Calculated properties

Within r2SCAN, Pb2(SO4)F2 (space group C2/c) is found to have an electron polaron mass of 3.0 m_e.
RbCuZrSe3 (space group Cmcm) (on the r2SCAN+rVV10 structure) was studied in G₀W₀@r²SCAN, plus r²SCAN's shift by spin-orbit coupling, where its calculated band gap equals 1.13 eV. Experiment gives it a band gap of 0.95 eV (diffuse reflectance).
La2RuOsP2O2 (space group P-4m2) was studied in r2SCAN, where its field gradient Vzz (Os) equals 22.6 ×10²¹ V/m², its field gradient's asymmetry (Os) equals 0.00, its quadrupole coupling size (Os) equals 469 MHz and its highest NQR line (Os) equals 234 MHz.
Within HSE06 with spin–orbit coupling, SrLa4ON4 (space group I4/m) is found to have a undoped Seebeck coefficient (600 K) of -422 μV/K and a undoped Seebeck coefficient (900 K) of -341 μV/K.
The point defect Cl(O) in Ba3Y2O6 (space group I4/mmm) (site 4e at 0 0 0.3, in the growth that favours it most) was studied in r²SCAN with HSE06 band edges (remark: further charges may be stable), where its formation energy with Fermi level at valence band top (charge +1) equals -2.20 eV.
Within r2SCAN, Y6ZrO12 (space group R-3) is found to have a formation energy of -3.58 eV per atom.
Within r2SCAN, Ir2NbGa (space group I4/mmm) is found to have a field gradient Vzz (Ir) of 0.51 ×10²¹ V/m², a field gradient's asymmetry (Ir) of 0.00, a quadrupole coupling size (Ir) of 10.1 MHz and a highest NQR line (Ir) of 5.05 MHz.
U2Ni3PtSi4 (space group P-4m2) was studied in r2SCAN, where its field gradient Vzz (Pt) equals -16.8 ×10²¹ V/m² and its field gradient's asymmetry (Pt) equals 0.09.
ordered VSe0.5S1.5 (space group Pm) was studied in r²SCAN with spin–orbit coupling, where its orbital moments (spins along b, Se) equals 0.011 μB and its orbital moments (spins along [1 0 0.47], Se) equals 0.010 μB.
Within r²SCAN with spin–orbit coupling, Zn2MnBr6 (space group Ibam) is found to have an orbital moments (spins along c, Mn) of 0.017 μB and an orbital moments (spins along a, Mn) of 0.010 μB.
Cu2Au2Sb (space group P4/mbm) was studied in r2SCAN, where its field gradient Vzz (Au) equals 10.3 ×10²¹ V/m² and its field gradient's asymmetry (Au) equals 0.74.
Au-197 Mossbauer data on Ho3AuO6 (space group P-1) was studied in r2SCAN, where its quadrupole splitting (Au) equals 1.38 mm/s, its field gradient Vzz (Au) equals 12.3 ×10²¹ V/m² and its field gradient's asymmetry (Au) equals 0.57.
Ag7AsS6 (space group P213) (on the r2SCAN structure) was studied in G₀W₀@HSE06, where its calculated band gap equals 1.92 eV.
Electron carriers in orthorhombic La2Ti2O7 (space group Cmc21) was studied in HSE06 with spin–orbit coupling, where its highest power factor over relaxation time (with a coefficient of at least 100 microvolt per K, 300 K) equals 5.3 ×10¹⁰ W/(m K² s).
Within r²SCAN+rVV10 with HSE06 band edges, ZnSe(110) on a Bi2In4S9(001) substrate (remark: this method missed its lab check) is found to have a conduction offset (film less substrate) of 0.67 eV.
Within r²SCAN+rVV10, Cd3Zn2TeSe4 (space group Imm2) is found to have a rms displacement along one axis at 298 K (Cd) of 0.149 Å, a rms displacement along one axis at 298 K (Zn) of 0.126 Å, a rms displacement along one axis at 298 K (Te) of 0.138 Å and a rms displacement along one axis at 298 K (Se) of 0.118 Å.